Computed values

| crystal | symmetry | functional | remark | average volume per atom [Å³/atom] | measured |
|---|---|---|---|---|---|
| InBSb₂ | P3m1, #156 | DFT (PBEsol) | - | 25.3 | - |
| Pd₃Ni₃Ge₂Si | P-62m, #189 | DFT (PBEsol) | - | 12.9 | - |
| Pd2AsTe | P21/c | DFT (PBEsol) | - | 19.0 | - |
| Rh2Ir3Pt3 | C222 | DFT (PBEsol) | - | 14.2 | - |
| TaSi₂C₃ | Cmc2₁, #36 | r2SCAN+SOC | - | 11.3 | - |
| Si₄GeSn₃ | Cm, #8 | DFT (PBEsol) | - | 25.4 | - |
| SrPdIn | P-62m, #189 | r2SCAN+D3(BJ)-ATM | - | 24.5 | - |
| In₃Ga₂P₄Sb | R3m, #160 | DFT (PBEsol) | - | 24.9 | - |
| LaRuIrAs₂ | I-4m2, #119 | r2SCAN+SOC | - | 19.5 | - |
| HgCd₄STe₄ | I-4, #82 | GAM | - | 36.1 | - |
| Mg₄Si₃GeP₂As₆ | P1, #1 | PET-OMAD-S (machine-learned potential) | - | 23.0 | - |
| SrLaAgSTe2 | Cmcm | DFT (PBEsol) | - | 28.2 | - |
| Zn₂Ge₂P₃Sb | C2, #5 | DFT (r2SCAN) | - | 21.8 | - |
| Rb2MgClBr3 | Immm | DFT (PBEsol) | - | 31.7 | - |
| InAl3P2Sb2 | Cm | DFT (PBEsol) | - | 25.9 | - |
| BeCu₂Cl₄ | I-42m, #121 | DFT (PBEsol) | - | 19.5 | - |
| Ti2PtAl3 | Cmmm | PET-OMAD-S (machine-learned potential) | - | 15.1 | - |
| CaY2Pd | P4/mmm | MACE-MPA-0 (machine-learned potential) | - | 29.8 | - |
| Mg2Hg2Se3S | Pm | PET-OMAD-S (machine-learned potential) | - | 26.5 | - |
| ZnMoO₄ (zinc molybdate) | C2/c, #15 | r2SCAN+rVV10 | - | 11.7 | ZnMoO4 (P-1): volume = 14.27 Å³/atom (diffraction) |
| K2PtH4 | P42/mnm | DFT (PBEsol) | - | 17.7 | - |
| V₃Mo₃Si₂ | R32, #155 | DFT (PBEsol) | - | 13.4 | - |
| TiTaMo₂ | P4mm, #99 | DFT (PBEsol) | - | 15.9 | - |
| Rh₆NiPt | Cmmm, #65 | DFT (PBEsol) | doubtful: it relaxed to a cell whose proportions differ from the given one's by over 8% | 13.4 | - |
| HfTeHI | R3m, #160 | SevenNet-l3i5+D3(BJ) (machine-learned potential) | - | 21.3 | - |
| Hf₃ZrZn₂In₅ | Pm, #6 | r2SCAN+SOC | - | 20.4 | - |
| Li₂YLuS₄ | I-4m2, #119 | TPSSh | - | 19.2 | - |
| Ti₅Te | Cmmm, #65 | r2SCAN+SOC | - | 17.7 | - |
| Cs₂PbO₂ | P-1, #2 | r2SCAN+rVV10 | - | 27.6 | - |
| Zn3SSeTe | Imm2 | DFT (PBEsol) | - | 23.0 | - |
| Hf₂PtPdGe₂ | Cm, #8 | DFT (r2SCAN) | - | 19.0 | - |
| Sr2AgZn | Pm | DFT (PBEsol) | - | 30.2 | - |